Calculated properties

rock salt tantalum(IV) carbide (space group Fm-3m), under biaxial strain of -2.4% in the (001) plane; WC; D(E) averaged from about 0.2 eV below to about 0.2 eV above EF: 0.310 states/eV per atom; Fermi velocity averaged over the Fermi surface: 9.642 10⁵ m/s
ordered AlAs0.75P0.25 (space group P-43m); GGA-PBEsol; lowest optical phonon frequency at Γ (imaginary shown as negative): 94.34 cm^-1; birefringence (ne − no): 0.000
Ge2TiW (space group Pmm2); r²SCAN; formation energy: -0.09 eV per atom
BaO6PbZr2 (space group Pmm2), +3% strain along [001], no Poisson relaxation; HSE06@PBE; calculated minimum direct band gap: 5.008 eV
ordered Mg0.25Zn0.75O (space group R3m); r2SCAN0; calculated energy gap: 3.84 eV [observed: Mg0.25Zn0.75O (alloy, wurtzite, P63mc): band gap 3.8 eV (film, 300 K, optical absorption)]
N2WZr (space group P-6m2); LAK (remark: doubtful: it includes the strain energy of another functional's geometry); formation energy: -0.92 eV per atom
C5Ta3W2 (space group I4/mmm), under biaxial strain of +0.8% in the (001) plane; r²SCAN; D(E) averaged from about 0.2 eV below to about 0.2 eV above EF: 0.352 states/eV per atom
Cd3Cu4O7 (space group Imm2); SevenNet-0 (machine-learned potential); lowest optical phonon frequency at Γ (imaginary shown as negative): 41.61 cm^-1
ZrSe2, sheet, +6% uniaxial strain in its plane, at right angles to a shortest lattice vector, other dimensions held; r²SCAN; electron affinity: 5.11 eV
CrVS4 (space group P-6m2); rev-vdW-DF2; net spin moment: 0.09 μ_B/atom
C2Ge2SnTi3 (space group P3m1); GGA-PBE; calculated energy gap: 0.00 eV
HfO6PbSrTi (space group F-43m); WC; cell volume per atom: 12.9 Å³ per atom
Y2Sc4InN7 (space group Cm); PET-OMAD-S (machine-learned potential); modulus of rigidity (Hill average): 122.5 GPa; VRH-averaged elastic modulus E: 300.4 GPa; Hill-averaged Poisson ratio: 0.226; aggregate compressional wave velocity VP: 7.914 km s⁻¹; polycrystalline shear wave velocity: 4.710 km s⁻¹; θD from elastic constants: 673.5 K
In2Pb (space group Fd-3m); SCAN; D(E) averaged from about 0.2 eV below to about 0.2 eV above EF: 0.481 states/eV per atom
ordered Ba0.5Sr0.5HfO3 (space group Fm-3m); MACE-MPA-0 (machine-learned potential); cell volume per atom: 14.5 Å³ per atom
wurtzite aluminium nitride, ε_[0001] = +1.2%, uniaxial; GGA-PBEsol; strain energy Es: 1.445 meV atom⁻¹; uniaxial normal stress (compression negative): 3.834 GPa
PtNi3Al4 (space group R3), on the lattice of PtNi3Si4; GGA-PBEsol (remark: doubtful); D(E) averaged from about 0.2 eV below to about 0.2 eV above EF: 0.236 states/eV per atom
rutile-type chromium(IV) oxide; GGA-PBE (remark: not the ground state); net spin moment: 0.00 μ_B/atom [observed: saturation moment per atom 0.677 μB]
ordered Sn0.5Ge0.5O (space group P4/nmm); rVV10; cell volume per atom: 16.8 Å³ per atom
NiW2 (space group Fm-3m); PET-OMat-S (machine-learned potential) (remark: doubtful: the cell is unstable against strain in DFT); elastic constant C11: 258.4 GPa; elastic constant C12: 217.5 GPa; elastic constant C44: -32.16 GPa
Pt3Se8Ti (space group C2/m); r2SCAN+D3(BJ); calculated energy gap: 0.00 eV
O6TiWYb (space group P4mm); LDA+U; cell volume per atom: 12.3 Å³ per atom
In4SbAs3 (space group P-43m), +3% biaxial strain in the (001) plane, other dimensions held; GFN1-xTB (tight binding); strain energy Es: 16.51 meV atom⁻¹; mean in-plane stress σ∥ (positive = tensile): 2.780 GPa
CaMg (space group R-3m), R-3m order; GGA-PBE; D(E) averaged from about 0.4 eV below to about 0.4 eV above EF: 0.954 states/eV per atom